Simulation summary

According to r2SCAN meta-GGA, Ba2H2Br3Cl [#6] has a static dielectric constant κ of 8.3.
At the r²SCANh+SOC level, Bi2Se3 [#11] (-3% biaxial strain in the (100) plane) shows a mean atomic volume of 31.5 Å³/atom. Measurements on unstrained Bi2Se3 (R-3m) find a volume of 28.38 Å³/atom (diffraction).
According to DFT (PBEsol), Ti4TaW3Al2 [P4mm] (remark: without LO-TO splitting) has a highest-frequency Γ mode without LO–TO splitting of 320 1/cm.
At the r2SCAN meta-GGA level, RbScGeCl6 [#149] (-2.25% biaxial strain in the (10-10) plane) shows a strain energy E_s of 1.569 meV per atom and a mean in-plane stress (negative in compression) of -0.358 GPa.
According to HSE06+BSE, Sr2Sc3InO8 [#8] has an electron–hole binding energy of the lowest direct excitonic state of 0.558 eV and a refractive index at 589 nm including excitonic effects of 2.120.
According to PET-OMat-S (machine-learned potential), RhAg4 [I4/m] (-2.4% uniaxial strain along [001]) has a strain energy E_s of 1.612 meV per atom and a uniaxial stress (tension positive) of -1.176 GPa.
At the HSE06 hybrid DFT level, Cd2SSe [Pmn21] shows a computed band gap E_g of 1.73 eV.
According to HSE12s, Ti2Pt2GeSi [#115] has a computed band gap E_g of 1.57 eV.
At the r2SCAN meta-GGA level, In3AlSb4 [Pm] (remark: without LO-TO splitting) shows a highest-frequency Γ mode without LO–TO splitting of 298 1/cm.
At the vdW-DF2 level, TiFeCoIn [#216] shows a density of electronic states g(E) within roughly 0.2 eV on either side of the Fermi level of 0.404 states/eV per atom, a Fermi-surface average of v_F of 1.806 10⁵ m/s, a Hill shear modulus of 71.18 GPa, an isotropic Young's modulus in the Voigt–Reuss–Hill (VRH) scheme of 183.3 GPa, a C11 of 233.9 GPa and a C12 of 98.95 GPa.
At the WC level, L12 TiCo3 [Pm-3m] shows a magnetic moment of 0.66 Bohr magnetons per atom.
At the HSE06 hybrid DFT level, K3Ag2AuF6 [#12] (remark: doubtful) shows a harmonic mean of the directional hole effective masses of 2.804 m₀.
At the HSE06 hybrid DFT level, CuAlI4 [#82] shows a computed band gap E_g of 4.00 eV.
At the HISS level, BeZn2S3 [P3m1] (at 1 GPa) shows a computed smallest direct gap of 4.687 eV.
According to PET-OMAD-S (machine-learned potential), Ge3C [#160] has a heat of formation of 0.52 eV atom⁻¹.
According to DFT (PBEsol), FeSi [Pm-3m] has a density of electronic states g(E) within roughly 0.4 eV on either side of the Fermi level of 0.486 states/eV per atom.